First-principles data

formula & symmetry & case & functional & remark & result & experiment \\
\hline
wurtzite ZnSe & P63mc, No. 186 & ε_biax = -2.4% in the (10-10) plane & Stillinger-Weber (force field) & - & lowest zone-center optical phonon frequency (negative if imaginary) 78.23 cm-1 & - \\
Cs5Cl3Br2 & Cmmm, No. 65 & under uniaxial strain of -1% in the [010] direction & vdW-DF-cx & - & average volume per atom 35.3 Å3/atom & - \\
Nb3CrC2 & Cm, No. 8 & - & GGA-PBEsol & - & calculated bandgap 0.00 eV & - \\
HfMoN2 & P-6m2, No. 187 & ε_biax = -4.5% in the (0001) plane & r²SCAN & without LO-TO splitting & highest optical phonon frequency at Γ 751 cm-1 & - \\
Pb2Zr2N3I3 & Pmm2, No. 25 & - & GGA-PBE & - & ΔH_f -0.34 eV per atom & - \\
TiSi & Cmmm, No. 65 & ε_biax = -1% in the (010) plane & optB86b-vdW & - & lowest zone-center optical phonon frequency (negative if imaginary) 121.8 cm-1 & - \\
WTaSe3Te & P3m1, No. 156 & under uniaxial strain of -1.6% in the [11-20] direction & PBE+D3(BJ) & - & DOS near E_F (about ±0.2 eV) 0.684 states/eV per atom; strain energy 2.239 meV/atom; uniaxial stress (tension positive) -1.472 GPa & - \\
Ba2FeCoO6 & Fm-3m, No. 225 & - & LDA & - & crystallographic density D_x 7.061 g/cm^3; nearest-neighbor distance averaged over all atoms 2.075 angstrom; lattice parameter along the a axis 7.700 angstrom; average distance from the Ba site to its 12 nearest neighbors 2.723 angstrom & - \\
θ-TaN & - & ε_biax = -0.5% in the (0001) plane & CHGNet 0.3.0 (machine-learned potential) & - & average volume per atom 10.9 Å3/atom & unstrained TaN (P-6m2): volume 10.78 Å³/atom (diffraction) \\
FeBiBr & Pmn21, No. 31 & - & SevenNet-l3i5 (machine-learned potential) & - & ΔH_f -0.04 eV per atom & - \\
WNbC2 & Pmm2, No. 25 & - & LDA & doubtful: it includes the strain energy of another functional's geometry & ΔH_f -0.24 eV per atom & - \\
Hg & I4/mmm, No. 139 & - & GGA-PBE & doubtful & crystallographic density D_x 11.62 g/cm^3; nearest-neighbor distance averaged over all atoms 3.340 angstrom; lattice parameter along the a axis 3.897 angstrom & Hg (solid, R-3m): density 14.193 g/cm³ (234.35 K) \\
CdCrGe & Pnma & - & GGA-PBE & - & ΔH_f 0.22 eV per atom & - \\
ZnSnAs2 & R3m, No. 160 & - & PBEsol+D3(BJ) & - & ΔH_f -0.07 eV per atom & ZnSnAs2 (I-42d): formation enthalpy -58.6 kJ/mol \\
Sr3Nb2S7 & C2/m, No. 12 & at 1 GPa & r²SCAN & - & DOS near E_F (about ±0.4 eV) 0.263 states/eV per atom & - \\
CsCl-type CoSi & Pm-3m, No. 221 & - & PET-OMat-S (machine-learned potential) & without LO-TO splitting & highest optical phonon frequency at Γ 265 cm-1 & CoSi (B20 cubic, P213): highest zone-centre phonon 423.4 cm⁻¹ (single crystal, 40 K, inelastic neutron scattering) \\
ScAsSe2Te & R3m, No. 160 & - & PET-OMat-S+D3(BJ) (machine-learned potential) & - & G_Hill 29.14 GPa; VRH-averaged elastic modulus E 72.11 GPa; second-order elastic constant C11 88.27 GPa; second-order elastic constant C12 29.38 GPa; second-order elastic constant C13 28.28 GPa; second-order elastic constant C33 66.74 GPa & - \\
vacancy-ordered double perovskite Cs2PbCl6 & Fm-3m, No. 225 & at 3 GPa & GGA-PBE & - & lattice parameter along the a axis 10.14 angstrom; crystallographic density D_x 4.373 g/cm^3; nearest-neighbor distance averaged over all atoms 2.778 angstrom; smallest first-neighbour distance of chlorine 2.548 angstrom; longest Cl bond length in the first coordination shell 2.548 angstrom; volumetric change -17.67 % & Cs2PbCl6 (K2PtCl6 type (J1_1), Fm-3m) at ambient pressure: a = 10.44 Å \\
VHfZrNbO8 & I-4, No. 82 & - & GGA-PBEsol & - & net magnetic moment μ 0.17 Bohr magnetons per atom & - \\
Mg3Zn5O8 & Imm2, No. 44 & - & GGA-PBE & - & effective mass of electrons 0.25 mₑ & - \\
wurtzite AlP & - & +1.12% [11-20]/[0001] shear strain & MACE-MPA-0 (machine-learned potential) & - & strain energy 0.297 meV/atom; τ_shear 0.408 GPa & - \\
Cu2Zn3O5 & R3m & - & SevenNet-l3i5 (machine-learned potential) & without LO-TO splitting & highest optical phonon frequency at Γ 515 cm-1 & - \\
CuO & P42/mmc, No. 131 & - & PBE+D4 & - & average volume per atom 11.1 Å3/atom & CuO (C2/c): volume 9.85 Å³/atom (diffraction) \\
Fe3NiB4 & Pmn21 & +2.25% biaxial strain in the (100) plane & GGA-PBEsol & doubtful & strain energy 10.39 meV/atom & - \\